DFT results

FeCo8Se6S2 (I4/mmm) / DFT (PBEsol) / computed energy gap 0.00 eV
hawleyite (CdS) / PW91 / computed energy gap 1.04 eV; vs experimental value: band gap = 2.42 eV (sphalerite, 298 K)
CuSe2 (Pnnm, orthorhombic) / DFT (PBE) / computed energy gap 0.00 eV; vs experimental value: CuSe2 (phase not stated): band gap = 0 eV (a metal, no gap)
CuAu-I GaAlAs2 / GW (G0W0 from PBE) / computed energy gap 1.56 eV
ScNbSi2(100) surface (Pmn21, orthorhombic), 7.4-Å-thick slab / hybrid DFT (HSE06) / computed energy gap 0.00 eV
Mg3P2(11-20) surface (P-3m1, trigonal), 6.2-Å-thick slab / DFT (PBEsol) / computed energy gap 0.66 eV; vs experimental value: bulk Mg3P2 (Ia-3): band gap = 1.6 eV (approximate value)
2H-SnS2, atomically thin sheet, 4-layer-thick film / HSE06@PBE / computed energy gap 2.18 eV; vs experimental value: SnS2 (P-3m1): band gap = 2.27 eV (monolayer)
SnSi3H, atomically thin sheet, outermost H replaced by F / HSE03 / computed energy gap 1.17 eV
TlBS3(010) surface (P21/c, monoclinic), 17.6-Å-thick slab / HSE06@PBE / computed energy gap 2.72 eV
Ag2O, (111) film, about 11 Å thick, with S for the outermost O / HSE06+D3(BJ) / computed energy gap 1.75 eV
CoNiSi2(100) surface (P21, monoclinic), 8.8-Å-thick slab / r2SCAN+rVV10 / computed energy gap 0.00 eV
CoNi3Ge2Si2 (Pm, monoclinic) / DFT (PBEsol) / computed energy gap 0.00 eV
FeSi-type RuSi / hybrid DFT (HSE06) (remark: doubtful: the step to a band edge, which was taken from another method's bands, may not hold here) / computed energy gap 0.67 eV; vs experimental value: band gap = 0.31 eV (activated resistivity)
AlP, (110)-oriented slab, about 8 Å thick, with antimony in place of the outermost phosphorus / hybrid DFT (HSE06) / computed energy gap 0.76 eV
Ge4SnSiN8 (Pm, monoclinic) / HSE06@PBE / computed energy gap 3.22 eV
polar orthorhombic HfO2(010) surface (Pca21, orthorhombic), 10.1-Å-thick slab / HSE06@PBE / computed energy gap 5.24 eV; vs experimental value: bulk HfO2 (phase not stated): band gap = 5.8 eV (approximate)
FeSe (P4/nmm), sheet, 2 layers / DFT (PBEsol) (remark: doubtful) / computed energy gap 0.00 eV
CdZn2S2Se (P3m1), (11-20) surface, 7.9 Å film / HSE06@PBE / computed energy gap 2.83 eV
BaSrMoO4 (I4mm, tetragonal) / PBEsol+U / computed energy gap 0.00 eV
AuCu4 (R-3m, rhombohedral) / DFT (LDA) / computed energy gap 0.00 eV
Ga2AlN3(010) surface (Immm, orthorhombic), 6.2-Å-thick slab / PBE0@PBE / computed energy gap 2.33 eV; vs experimental value: Ga2AlN3 (alloy, P63mc): band gap = 4.09 eV (film, photoluminescence peak)
ZrTiN2I2 (Pmm2, orthorhombic), atomically thin sheet, layer count 1 / DFT (PBE) / computed energy gap 0.55 eV
ZnSe(110) surface, 8.0-Å-thick slab / DFT (PBEsol) / computed energy gap 1.90 eV; vs experimental value: bulk ZnSe (F-43m): band gap = 2.58 eV (298 K)
In3Sn (I4/mmm) / DFT (r2SCAN) / computed energy gap 0.00 eV
α-cristobalite SiO2 / mBJ / computed energy gap 8.50 eV; vs experimental value: SiO2 (amorphous, fused silica): band gap = 9.0 eV (298 K)
TiMoGeSi3 (C2, monoclinic) / DFT (PBE) / computed energy gap 0.00 eV
MoW2O9 (P-3m1, trigonal) / DFT (PBE) / computed energy gap 0.38 eV
Zr2AlN3(001) surface (I4/mmm, tetragonal), 13.3-Å-thick slab / DFT (r2SCAN) / computed energy gap 0.00 eV
NbS2 (P63mc, hexagonal), atomically thin sheet, 4-layer-thick film / PBE+D3(BJ) / computed energy gap 0.00 eV; vs experimental value: bulk NbS2 (2H, P63/mmc): band gap = 0 eV (a metal, no gap)
Al2O3(11-20) surface (R-3, rhombohedral), 4.8-Å-thick slab / PBE0@PBE / computed energy gap 6.02 eV; vs experimental value: bulk Al2O3 (R-3c): band gap = 8.8 eV
Ga2TeSe, sheet / HSE06@PBE / computed energy gap 2.33 eV
TiCrO4(010) surface (Cmmm, orthorhombic), 6.5-Å-thick slab / DFT (PBE) / computed energy gap 0.00 eV